Simulation summary

PBE+SOC gives rhombohedral BaSrNF (R3m) a mean atomic volume of 22 Å³/atom.
PET-MAD-S 1.6 (machine-learned potential) predicts that tetragonal BaNi2PAs (I4mm) (+0.5% equibiaxial strain in (001)) has a mean atomic volume of 19 Å³/atom.
PBE predicts that perovskite SrFeO3 (NM calculation) has a mean atomic volume of 11 Å³/atom.
PBEsol predicts that Ta3Nb2N5 (Amm2) (-0.5% biaxial strain in the (001) plane) has a mean atomic volume of 11 Å³/atom.
TPSS predicts that orthorhombic InS (indium sulfide) (Pnnm) (remark: doubtful: it relaxed to a cell whose proportions differ from the given one's by over 8%) has a mean atomic volume of 24 Å³/atom. Measurements on InS (Pnnm) find a volume of 23.29 Å³/atom (diffraction).
PET-OMAD-S (machine-learned potential) gives hexagonal ZnIn2SnO6 (zinc indium tin oxide) (P-6m2) a mean atomic volume of 13 Å³/atom.
PBE predicts that InGa3O6 (Cm) (+1% biaxial strain in the (001) plane) has a mean atomic volume of 12 Å³/atom.
PET-OMat-S+D3(BJ) (machine-learned potential) gives rhombohedral ordered CoGe0.25Si0.75 (R3) (+2% equibiaxial strain in (10-10)) a mean atomic volume of 11 Å³/atom.
r2SCAN predicts that monoclinic VCuBr2F (P2/m) (under 5 GPa) has a mean atomic volume of 19 Å³/atom.
PBE+D3(BJ) gives monoclinic ordered MoS0.75Te1.25 (Pm) (-1.5% equibiaxial strain in (001)) a mean atomic volume of 21 Å³/atom.
PBE+U predicts that monoclinic TaSbO5 (C2/m) has a mean atomic volume of 14 Å³/atom.
MACE-MPA-0 (machine-learned potential) predicts that orthorhombic MnNiF4 (manganese nickel fluoride) (Cmmm) has a mean atomic volume of 13 Å³/atom.
PBE+D3(BJ) gives orthorhombic P (Cmce) (under 1 GPa) a mean atomic volume of 17 Å³/atom. In the lab, P (Cmce) at ambient pressure shows a volume of 19.03 Å³/atom (293 K, diffraction).
PBE gives hcp Re a mean atomic volume of 15 Å³/atom. Experimentally, Re (P63/mmc) has a volume of 14.71 Å³/atom (diffraction).
PBEsol gives CuAu-type In0.5Ga0.5As a mean atomic volume of 25 Å³/atom.
AM05 predicts that tetragonal K2CuFeF6 (potassium copper iron fluoride) (P4/mmm) has a mean atomic volume of 14 Å³/atom.
CHGNet 0.3.0 (machine-learned potential) predicts that triclinic CuFeV4O12 (copper iron vanadium oxide) (P-1) (+1% uniaxial strain parallel to [100]) has a mean atomic volume of 13 Å³/atom.
optB88-vdW gives orthorhombic ordered WS0.5Se1.5 (Pmn21) a mean atomic volume of 21 Å³/atom.
PBE+D3(BJ) gives hexagonal MoReS4 (molybdenum rhenium sulfide) (P-6m2) a mean atomic volume of 17 Å³/atom.
LDA predicts that orthorhombic ordered Sn0.5Si0.5O2 (Cmmm) (+0.8% equibiaxial strain in (001)) has a mean atomic volume of 10 Å³/atom.
optB88-vdW predicts that tetragonal Ba3RhTaO7 (barium rhodium tantalum oxide) (I4mm) has a mean atomic volume of 15 Å³/atom.
PET-OMat-S (machine-learned potential) predicts that CuPt-ordered Ga0.5Al0.5As (R3m) has a mean atomic volume of 24 Å³/atom.
vdW-DF-C09 predicts that rhombohedral CuCoOSe (R3m) has a mean atomic volume of 14 Å³/atom.
r2SCAN+D4 predicts that trigonal InGa3TeSe3 (P3m1) (under 6 GPa) has a mean atomic volume of 24 Å³/atom.
PBEsol predicts that Sc6AlB2Sb (P4/mmm) has a mean atomic volume of 19 Å³/atom.
SevenNet-l3i5 (machine-learned potential) predicts that MgSiO3 (C2/m) (at 6 GPa) has a mean atomic volume of 10 Å³/atom. Measurements on MgSiO3 (Pbca) at ambient pressure find a volume of 10.39 Å³/atom (diffraction).
MACE-MPA-0 (machine-learned potential) predicts that CuCl (Fm-3m) has a mean atomic volume of 17 Å³/atom. Measurements on CuCl (P63mc) find a volume of 21.25 Å³/atom (diffraction).
PET-MAD-S 1.6 (machine-learned potential) gives rhombohedral ordered GaP0.5As0.5 (R3m) (R3m atomic arrangement with 25% mixed pairs) a mean atomic volume of 21 Å³/atom.
PBE predicts that rhombohedral Ta11Nb2Cr6Fe7 intermetallic (R-3m) has a mean atomic volume of 15 Å³/atom.
LDA predicts that tetragonal In3AsSb2 (I-4m2) has a mean atomic volume of 32 Å³/atom.
PW91 gives tetragonal Mg2ScPO2 (I4/mmm) (under 4 GPa) a mean atomic volume of 13 Å³/atom.
PBE gives tetragonal HfSe2 (hafnium selenide) (P42/nmc) a mean atomic volume of 24 Å³/atom.